First-principles data

[r²SCAN] KCa2Fe4As4F2 (I4/mmm): maximum magnetic moment on an individual atom = 2.88 μB, saturation magnetic polarisation Js = 0.00 T, unsigned degree of spin polarisation at EF = 0.0 %, energetic preference for ferromagnetism over the lowest-lying alternative ordering = -290 meV per magnetic atom
[r²SCAN] HfAs2O6F2 (No. 147): volumetric mass density = 4.42 g/cm³, energy relative to the most stable decomposition products = 28 meV per atom, atomization energy per atom = 5.04 eV per atom
[r²SCAN] Si3O4F4 (No. 19): calculated Eg = 7.03 eV
[r²SCAN] CoFeKP2 (No. 119): maximum magnetic moment on an individual atom = 1.36 μB, saturation magnetic polarisation Js = 0.00 T, unsigned degree of spin polarisation at EF = 0.0 %, energetic preference for ferromagnetism over the lowest-lying alternative ordering = -28 meV per magnetic atom
[PBE] CaZrGeO5 (C2/c): net magnetic moment μ = 0.00 μB/atom
[vdW-DF3-opt2] HoPd4Au2Pb (I4/mmm): volumetric mass density = 14.03 g/cm³, energy relative to the most stable decomposition products = 56 meV per atom, electronic DOS g(EF) = 0.60 per eV per atom
[PBE] Gd6O7Se2 (No. 164): net magnetic moment μ = 0.00 μB/atom
[PBE] quartz-type BPO4 (P3221): net magnetic moment μ = 0.00 μB/atom
[PBE] IrHfLa (No. 129): net magnetic moment μ = 0.00 μB/atom
[r2SCAN+rVV10] Tc3Ge3As4 (Im-3m): mean atomic volume = 16.6 Å³/atom
[r2SCAN+rVV10] PtPbF6 (No. 148): net magnetic moment μ = 0.00 μB/atom
[PBE] BiK3O4 (No. 31): net magnetic moment μ = 0.00 μB/atom
[r²SCAN] Nb2InC (P-3m1): volumetric mass density = 8.03 g/cm³, atomization energy per atom = 6.13 eV per atom, electronic DOS g(EF) = 0.773 per eV per atom [expt.: Nb2InC (P63/mmc): density 8.3 g/cm³]
[r²SCAN] CuBaBSe3 (No. 31): mean atomic volume = 27.5 Å³/atom
[r²SCAN] AgPa(BO3)2 (R-3): clamped-ion permittivity ε∞ computed with the r2SCAN functional = 3.84
[r²SCAN] NiCuLa2O5 (No. 12): volumetric mass density = 6.86 g/cm³, atomization energy per atom = 5.86 eV per atom
[r²SCAN] Ca5Ge3H (No. 140): calculated Eg = 0.00 eV
[HSE06] TiSn(BO3)2 (R-3): calculated Eg = 3.17 eV
[r²SCAN] PtEuSb (No. 62): volumetric mass density = 11.10 g/cm³, energy relative to the most stable decomposition products = -109 meV per atom, atomization energy per atom = 4.60 eV per atom, electronic DOS g(EF) = 0.73 per eV per atom
[DD-r2SCANH with spin-orbit coupling] VLiRb2O4 (No. 36): calculated Eg = 7.76 eV [expt.: band gap 3.8 eV (orthorhombic Cmc21, powder, UV-vis-NIR diffuse reflectance)]
[r²SCAN] thorium selenite (No. 15): heat of formation = -1.96 eV per atom
[r2SCAN+U] NiPbTeO6 (No. 146): volumetric mass density = 6.41 g/cm³, energy relative to the most stable decomposition products = 81 meV per atom
[an optimally tuned hybrid (PBE-based, with a spin-orbit correction)] lutetium(III) bromide (No. 148): calculated difference between the minimum direct gap and the fundamental gap with the optimally tuned hybrid functional = 0.40 eV
[r²SCAN] Ba3Sb (No. 139): maximum magnetic moment on an individual atom = 0.07 μB, saturation magnetic polarisation Js = 0.02 T, unsigned degree of spin polarisation at EF = 18 %, energetic preference for ferromagnetism over the lowest-lying alternative ordering = 24 meV per magnetic atom